Within r2SCAN+rVV10, InGeTe (P3m1) is found to have a net magnetic moment of 0.00 μB/atom. Within r2SCAN+rVV10, from the optical spectrum, ordered Hf₀.₅Ti₀.₅N (#123) is found to have a plasma energy of the free electrons of 7.96 eV. Within Boltzmann equation in the hybrid HSE06, ZnAs2 (P21/c) is found to have a share of the lattice thermal conductivity that is tunnelling between modes at 300 K by the Boltzmann equation in HSE06 of 2.00 %, a ratio of the best direction's lattice thermal conductivity to the worst's at 300 K by the Boltzmann equation in HSE06 of 1.28, a lattice thermal conductivity in its worst direction at 300 K by the Boltzmann equation in HSE06 of 9.31 W/(m K), a mean width of the phonons, as a share of their frequency, at 300 K by the Boltzmann equation in HSE06 of 1.10 % and a mean lattice thermal conductivity in HSE06 at 300 K of 10.21 W/(m K). Within r2SCAN+U, Dy₂VO₅ (dysprosium vanadium oxide) (#14) (remark: 4f moments left out) is found to have a largest atomic moment of 0.71 μB, a magnetisation of 0.00 T and a lead of parallel spins over the best other order of -2 meV per magnetic atom. Within Boltzmann equation in r2SCAN, with Hf's mass set to 48, Hf₂ZrN₄ (hafnium zirconium nitride) (#63) (temperature: 300, mass of: Hf, mass: 48.0) is found to have a mean lattice thermal conductivity at 300 K by the Boltzmann equation in r2SCAN, with one element's mass changed of 13.47 W/(m K), a lattice thermal conductivity in its best direction at 300 K by the Boltzmann equation in r2SCAN, with one element's mass changed of 19.49 W/(m K), a lattice thermal conductivity in its worst direction at 300 K by the Boltzmann equation in r2SCAN, with one element's mass changed of 9.26 W/(m K), a ratio of the best direction's lattice thermal conductivity to the worst's at 300 K by the Boltzmann equation in r2SCAN, with one element's mass changed of 2.11, a mean lattice thermal conductivity with one isotope of each element at 300 K by the Boltzmann equation in r2SCAN, with one element's mass changed of 13.66 W/(m K) and a mean width of the phonons, as a share of their frequency, at 300 K by the Boltzmann equation in r2SCAN, with one element's mass changed of 1.80 %. AlSiCN (Pmn21) was studied in r2SCAN+rVV10, where its volume equals 10.4 Å³/atom. Within r2SCAN+U+rVV10, CaMnO3 (Pnma) is found to have a volume of 10.2 Å³/atom. PdSe (palladium selenide) (#131) was studied in Boltzmann equation in r2SCAN (remark: without scattering by electrons), where its ratio of the best direction's lattice thermal conductivity to the worst's at 300 K by the Boltzmann equation in r2SCAN equals 1.45, its lattice thermal conductivity in its worst direction at 300 K by the Boltzmann equation in r2SCAN equals 12.05 W/(m K) and its mean lattice thermal conductivity in r2SCAN at 300 K equals 15.7 W/(m K). Mg₃Ge₉B₃₆C (#160) was studied in HSEsol, where its volume equals 10.0 Å³/atom. Within ensemble Monte Carlo (on r2SCAN's valleys corrected by HSE06), MgBe₂P₂ (magnesium beryllium phosphide) (#164) (remark: with couplings borrowed from higher states) is found to have a mean velocity of electrons over their first 50 nm at 100 kV/cm of 1.73 10⁷ cm/s and a drift velocity of electrons at 100 kV/cm of 1.81 10⁷ cm/s. Within HSE06, BeB2C2 (Pmmn) is found to have a theoretical least direct gap of 1.68 eV. Within r2SCAN+rVV10, BeCdSn2P4 (I-4) is found to have a lattice thermal conductivity in its best direction at 300 K by the Boltzmann equation in r2SCAN of 19.30 W/(m K). A (112̄1) slab of ScIrGe (scandium iridium germanide) (#189) was studied in r2SCAN, where its surface energy equals 1.67 J/m2. Within a fit to the RPA's screening (on r2SCAN's bands), barylite-1O (BaBe₂Si₂O₇) is found to have an inverse range of the screening of 1.44 Å⁻¹. Within DD-RSH-CAM with spin-orbit coupling, chalcopyrite CuAlS2 (I-42d) is found to have a theoretical band gap of 3.90 eV. When it is measured, the band gap is 3.49 eV (300 K, optical). Within r2SCAN, Y12Ni6Zn (Im-3) is found to have a volume of 23.9 Å³/atom. Within PBEsol, rock-salt YTe (wavelength: 800, thickness: 10) is found to have a least plasma energy over polarisations of 5.85 eV, a ratio of the second-greatest to the greatest of the three principal plasma energies of 1, a reflectance at 800 nm of 68 %, a plasmonic quality −ε1/ε2 at 800 nm of 1.55, a lightness L* of 52 and a redness a* of 23. Within derived from HSE06, and from the Bethe-Salpeter equation (on r2SCAN's bands, from G0W0's gap), with any spin-orbit correction, ZnMoO4 (P2/c) is found to have a photon energy of the first bright exciton, with its try's spin-orbit shift of 3.22 eV. Ag2CdGeTe4 (Pc) (temperature: 600, bands: hse06, carriers: holes, doping: 19) was studied in phonons at Γ and the response to a field (r2SCAN), where its static permittivity, as AMSET was given it equals 12.5 and its polar phonon's effective energy equals 17 meV. Within HSE06, Rb₂NaMnF₆ (rubidium sodium manganese fluoride) (#139) (remark: the magnetic order is undecided) is found to have a net magnetic moment of 0.40 μB/atom. Tb2SeS2 (Pnma) was studied in r2SCAN, where its density equals 6.77 g/cm³ and its energy above competing phases equals -4 meV/atom. Within r2SCAN, Hg6Tl (P4/mmm) is found to have a theoretical band gap of 0.00 eV. Within r2SCAN0, Ba₂Si₃O₈ (#14) is found to have a volume of 15.6 Å³/atom. Measurements on it find a volume of 15.64 Å³/atom (diffraction). Within r2SCAN+rVV10, Sc₂TlP (scandium thallium phosphide) (#166) is found to have a net magnetic moment of 0.00 μB/atom.